Simulation summary

Compound, Symmetry, System, Theory, Remark, Result, expt.
CoPt, Pmma, -, r2SCAN meta-GGA, -, ΔEf -0.13 eV per atom, CoPt (P4/mmm): formation enthalpy = -25 kJ/mol (thermochemical compilation)
Tl2NiMnO6, R3, (10-14) surface, r2SCAN+U, may be polar, surface energy per unit area 1.17 J m⁻², -